tetragonal Ta2Be (I4/mcm) was studied in r2SCAN+DMFT at 600 K with a fixed double counting, paramagnetic, where its charge gap of the paramagnetic DMFT solution equals 0.0 eV, its DMFT mass enhancement 1/Z equals 1.06 and its instantaneous local moment (DFT+DMFT) equals 1.695 μB.

hexagonal NbRu2 (P63/mmc) was studied in PBEsol+DMFT at 600 K with a fixed double counting, paramagnetic, where its charge gap of the paramagnetic DMFT solution equals 0.0 eV, its DMFT mass enhancement 1/Z equals 1.13, its coefficient of the T-linear electronic heat capacity per formula unit in DMFT equals 7.6 mJ/(mol K²), its instantaneous local moment (DFT+DMFT) equals 1.7 μB and its local magnetic moment at long times in dynamical mean-field theory equals 0.11 μB.

Within r2SCAN+DMFT at 600 K with a fixed double counting, paramagnetic, rhombohedral LaFe12B6 (R-3m) is found to have a charge gap of the paramagnetic DMFT solution of 0.0 eV, a largest equal-time local moment ⟨m_z²⟩^(1/2) from dynamical mean-field theory (DMFT) of 1.99 μB and a largest screened local moment along one axis from paramagnetic DMFT of 0.86 μB.

Within r2SCAN+DMFT at 600 K with a fixed double counting, paramagnetic, inverse Heusler Mn2CoSi is found to have a charge gap of the paramagnetic DMFT solution of 0.0 eV, a largest equal-time local moment ⟨m_z²⟩^(1/2) from dynamical mean-field theory (DMFT) of 2.98 μB and a local magnetic moment at long times in dynamical mean-field theory of 2.61 μB.

Within r2SCAN+DMFT at 600 K with a fixed double counting, paramagnetic, Mn2FeB2 (Cmmm) (double counting: fixed, bands: r2scan, kelvin: 600) is found to have a charge gap of the paramagnetic DMFT solution of 0.0 eV, a local magnetic moment at long times in dynamical mean-field theory of 1.81 μB and a largest equal-time local moment ⟨m_z²⟩^(1/2) from dynamical mean-field theory (DMFT) of 2.33 μB.

tetragonal Ti2VPd (P4/mmm) was studied in r2SCAN+DMFT at 600 K with a fixed double counting, paramagnetic, where its charge gap of the paramagnetic DMFT solution equals 0.0 eV, its DMFT mass enhancement 1/Z equals 1.28 and its instantaneous local moment (DFT+DMFT) equals 1.935 μB.

Within PBEsol+DMFT at 600 K with a fixed double counting, paramagnetic, cubic Fe2TiGa (Fm-3m) is found to have a charge gap of the paramagnetic DMFT solution of 0.0 eV, a DMFT mass enhancement 1/Z of 1.70, a coefficient of the T-linear electronic heat capacity per formula unit in DMFT of 22.9 mJ/(mol K²), a largest equal-time local moment ⟨m_z²⟩^(1/2) from dynamical mean-field theory (DMFT) of 1.85 μB and a largest screened local moment along one axis from paramagnetic DMFT of 0.59 μB.

Within PBEsol+DMFT at 600 K with U = 7.5 eV and no U on the anions, paramagnetic, cubic perovskite strontium ferrate(IV) (u: 7.5, double counting: following, bands: pbesol, kelvin: 600) is found to have a charge gap of the paramagnetic DMFT solution of 0.0 eV, a largest screened local moment along one axis from paramagnetic DMFT of 3.43 μB and a largest equal-time local moment ⟨m_z²⟩^(1/2) from dynamical mean-field theory (DMFT) of 3.635 μB. In the lab, SrFeO3 (Pm-3m) shows a band gap of 0.0 eV (film, ellipsometry).

cubic NiIrSi (F-43m) was studied in PBEsol+DMFT at 600 K with a fixed double counting, paramagnetic, where its charge gap of the paramagnetic DMFT solution equals 0.0 eV, its DMFT mass enhancement 1/Z equals 1.15, its coefficient of the T-linear electronic heat capacity per formula unit in DMFT equals 3.3 mJ/(mol K²), its largest equal-time local moment ⟨m_z²⟩^(1/2) from dynamical mean-field theory (DMFT) equals 0.99 μB and its largest screened local moment along one axis from paramagnetic DMFT equals 0.03 μB.

Within r2SCAN+DMFT at 600 K with a fixed double counting, paramagnetic, trigonal MnCo2 (P-3m1) is found to have a charge gap of the paramagnetic DMFT solution of 0.0 eV and a largest equal-time local moment ⟨m_z²⟩^(1/2) from dynamical mean-field theory (DMFT) of 3.27 μB.

Within r2SCAN+DMFT at 600 K with a fixed double counting, paramagnetic, Ti2NbAl5 (I4/mmm) is found to have a charge gap of the paramagnetic DMFT solution of 0.0 eV, a DMFT mass enhancement 1/Z of 1.15 and an instantaneous local moment (DFT+DMFT) of 1.677 μB.

CaCuO2 (P4/mmm) (u: 14.0, double counting: fixed, bands: pbesol, kelvin: 600) was studied in PBEsol+DMFT at 600 K with U = 14 eV and a fixed double counting, paramagnetic, where its charge gap of the paramagnetic DMFT solution equals 0.0 eV, its DMFT mass enhancement 1/Z equals 3.69, its coefficient of the T-linear electronic heat capacity per formula unit in DMFT equals 7.0 mJ/(mol K²), its largest screened local moment along one axis from paramagnetic DMFT equals 0.39 μB and its largest equal-time local moment ⟨m_z²⟩^(1/2) from dynamical mean-field theory (DMFT) equals 0.83 μB. Experiment gives CaCuO2 (P4/mmm) a band gap of 1.5 eV.

Within PBEsol+DMFT at 600 K with U = 13 eV, paramagnetic, monoclinic sodium nickel oxide (u: 13.0, double counting: following, bands: pbesol, kelvin: 600) is found to have a charge gap of the paramagnetic DMFT solution of 0.0 eV, a largest screened local moment along one axis from paramagnetic DMFT of 1.05 μB and a largest equal-time local moment ⟨m_z²⟩^(1/2) from dynamical mean-field theory (DMFT) of 1.40 μB.

Within r2SCAN+DMFT at 600 K with a fixed double counting, paramagnetic, monoclinic Co2Ni5 (C2/m) (double counting: fixed, bands: r2scan, kelvin: 600) is found to have a charge gap of the paramagnetic DMFT solution of 0.0 eV, a largest screened local moment along one axis from paramagnetic DMFT of 0.94 μB and a largest equal-time local moment ⟨m_z²⟩^(1/2) from dynamical mean-field theory (DMFT) of 1.62 μB.

Within PBEsol+DMFT at 600 K with a fixed double counting, paramagnetic, tetragonal CoNi6Al (P4/mmm) (double counting: fixed, bands: pbesol, kelvin: 600) is found to have a charge gap of the paramagnetic DMFT solution of 0.0 eV, a DMFT mass enhancement 1/Z of 2.37, a coefficient of the T-linear electronic heat capacity per formula unit in DMFT of 111.3 mJ/(mol K²), a largest screened local moment along one axis from paramagnetic DMFT of 1.31 μB and a largest equal-time local moment ⟨m_z²⟩^(1/2) from dynamical mean-field theory (DMFT) of 1.76 μB.

Co5Ni (P-62m) was studied in PBEsol+DMFT at 600 K with a fixed double counting, paramagnetic, where its charge gap of the paramagnetic DMFT solution equals 0.0 eV, its DMFT mass enhancement 1/Z equals 2.12, its coefficient of the T-linear electronic heat capacity per formula unit in DMFT equals 94.7 mJ/(mol K²), its largest equal-time local moment ⟨m_z²⟩^(1/2) from dynamical mean-field theory (DMFT) equals 1.62 μB and its largest screened local moment along one axis from paramagnetic DMFT equals 0.77 μB.

V13Rh3 (Amm2) was studied in r2SCAN+DMFT at 600 K with a fixed double counting, paramagnetic, where its charge gap of the paramagnetic DMFT solution equals 0.0 eV, its DMFT mass enhancement 1/Z equals 1.22, its coefficient of the T-linear electronic heat capacity per formula unit in DMFT equals 31.3 mJ/(mol K²), its instantaneous local moment (DFT+DMFT) equals 1.862 μB and its local magnetic moment at long times in dynamical mean-field theory equals 0.18 μB.

monoclinic Ti6In2O (C2/m) was studied in r2SCAN+DMFT at 600 K with a fixed double counting, paramagnetic, where its charge gap of the paramagnetic DMFT solution equals 0.0 eV, its DMFT mass enhancement 1/Z equals 1.31, its coefficient of the T-linear electronic heat capacity per formula unit in DMFT equals 25.3 mJ/(mol K²), its instantaneous local moment (DFT+DMFT) equals 1.626 μB and its local magnetic moment at long times in dynamical mean-field theory equals 0.24 μB.

Within r2SCAN+DMFT at 600 K with a fixed double counting, paramagnetic, tetragonal MnCo2Ga3 (P4/mmm) is found to have a charge gap of the paramagnetic DMFT solution of 0.0 eV, an instantaneous local moment (DFT+DMFT) of 3.106 μB and a local magnetic moment at long times in dynamical mean-field theory of 2.72 μB.

L12 Fe3Pt (double counting: fixed, bands: r2scan, kelvin: 600) was studied in r2SCAN+DMFT at 600 K with a fixed double counting, paramagnetic, where its charge gap of the paramagnetic DMFT solution equals 0.0 eV, its local magnetic moment at long times in dynamical mean-field theory equals 1.90 μB and its instantaneous local moment (DFT+DMFT) equals 2.467 μB.

CaHoNi2As2 (P63/mmc) (double counting: fixed, bands: r2scan, kelvin: 600) was studied in r2SCAN+DMFT at 600 K with no U on the anions and a fixed double counting, paramagnetic (remark: 4f levels left out; 4f moments left out), where its charge gap of the paramagnetic DMFT solution equals 0.0 eV, its DMFT mass enhancement 1/Z equals 1.20, its coefficient of the T-linear electronic heat capacity per formula unit in DMFT equals 4.5 mJ/(mol K²), its largest screened local moment along one axis from paramagnetic DMFT equals 0.00 μB and its largest equal-time local moment ⟨m_z²⟩^(1/2) from dynamical mean-field theory (DMFT) equals 0.91 μB.

tetragonal MnFe5 (P4/mmm) (double counting: fixed, bands: pbesol, kelvin: 600) was studied in PBEsol+DMFT at 600 K with a fixed double counting, paramagnetic, where its charge gap of the paramagnetic DMFT solution equals 0.0 eV, its local magnetic moment at long times in dynamical mean-field theory equals 2.92 μB and its largest equal-time local moment ⟨m_z²⟩^(1/2) from dynamical mean-field theory (DMFT) equals 3.28 μB.

Within PBEsol+DMFT at 600 K with a fixed double counting, paramagnetic, ScCoSi (Pnma) (double counting: fixed, bands: pbesol, kelvin: 600) is found to have a charge gap of the paramagnetic DMFT solution of 0.0 eV, a DMFT mass enhancement 1/Z of 1.17, a coefficient of the T-linear electronic heat capacity per formula unit in DMFT of 4.3 mJ/(mol K²), a largest screened local moment along one axis from paramagnetic DMFT of 0.10 μB and a largest equal-time local moment ⟨m_z²⟩^(1/2) from dynamical mean-field theory (DMFT) of 1.38 μB.

monoclinic Cr3Se4 was studied in PBEsol+DMFT at 600 K with a fixed double counting, paramagnetic, where its charge gap of the paramagnetic DMFT solution equals 0.0 eV, its largest equal-time local moment ⟨m_z²⟩^(1/2) from dynamical mean-field theory (DMFT) equals 3.89 μB and its largest screened local moment along one axis from paramagnetic DMFT equals 3.72 μB.